DFT results

Calculations on TaCo6GeSi in No. 174 (spins alternating (0001) planes) with revTPSS yield a magnetic moment of 0.00 μB per atom.
With DFT (PBEsol), we obtain for Fe2BiTiO6 in No. 146 (+2% biaxial strain in the (0001) plane, other dimensions held) a magnetic moment of 0.01 μB per atom.
Calculations on ferrite (Fe) with AM05 yield a magnetic moment of 2.14 μB per atom. In the lab, it shows a saturation moment per atom of 2.22 μB (from saturation magnetisation).
Calculations on InCuF4 in No. 166 with DFT (PBEsol) yield a magnetic moment of 0.03 μB per atom.
With RPBE, we obtain for Ru3TaN4 in No. 164 a magnetic moment of 0.00 μB per atom.
Calculations on SnRuSrBaO6 in No. 82 with HSEsol yield a magnetic moment of 0.20 μB per atom.
Calculations on AlTi2La3O9 in No. 164 (+1.5% shear strain between [0001] and [11-20]) with DFT (PBE) yield a magnetic moment of 0.06 μB per atom.
Calculations on Fe3Bi3S8 in No. 166 with DFT (PBE) yield a magnetic moment of 0.92 μB per atom.
Calculations on RbZnVF6 in Imma with DFT (r2SCAN) yield a magnetic moment of 0.22 μB per atom.
Calculations on InPtV in No. 38 with DFT (PBE) yield a magnetic moment of 0.00 μB per atom.
Calculations on CrZrNbN3 in No. 156 with AM05 yield a magnetic moment of 0.00 μB per atom.
Calculations on Re3WSe2Te6 in No. 156 with WC yield a magnetic moment of 0.06 μB per atom.
Calculations on Mn2PBr in No. 8 (-1% uniaxial strain along [100]) with HSEsol yield a magnetic moment of 0.00 μB per atom.
With DFT (PBEsol), we obtain for MnS in No. 36 (-0.5% uniaxial strain along [001]) a magnetic moment of 0.00 μB per atom.
With DFT (PBEsol), we obtain for FeCoNi in I4mm a magnetic moment of 1.64 μB per atom. As measured, Fe0.333Co0.333Ni0.333 (alloy, Fm-3m) has a saturation moment per atom of 1.702 μB (5 K, SQUID magnetometry).
Calculations on Cu3Mn in No. 65 with DFT (PBEsol) (remark: not the ground state) yield a magnetic moment of 0.89 μB per atom.
With DFT (PBEsol), we obtain for CuMgO2 in No. 156 (P3m1 order with 38% unlike pairs) a magnetic moment of 0.12 μB per atom.
With DFT (PBE), we obtain for Fe2AsBr in No. 187 a magnetic moment of 1.03 μB per atom.
Calculations on Ti3Ni12Al in P-6m2 with DFT (PBE) yield a magnetic moment of 0.00 μB per atom.
With DFT (PBE), we obtain for FeEu3O in No. 221 (-1% biaxial strain in the (110) plane) a magnetic moment of 4.74 μB per atom.
Calculations on spinel MnO2 (spins ferromagnetic) with mBJ yield a magnetic moment of 1.00 μB per atom.
Calculations on CuNiPt2 in No. 187 with DFT (PBE) yield a magnetic moment of 0.27 μB per atom.
With HSEsol, we obtain for a sheet of CrAsSe4 (-1.5% biaxial strain in its plane) (remark: doubtful: the k-mesh, or the interpolation on it, may be too coarse) a magnetic moment of 0.43 μB per atom.
With r2SCAN+rVV10, we obtain for a 2D sheet of FePS4 (on the lattice of NiPS4) a magnetic moment of 0.17 μB per atom.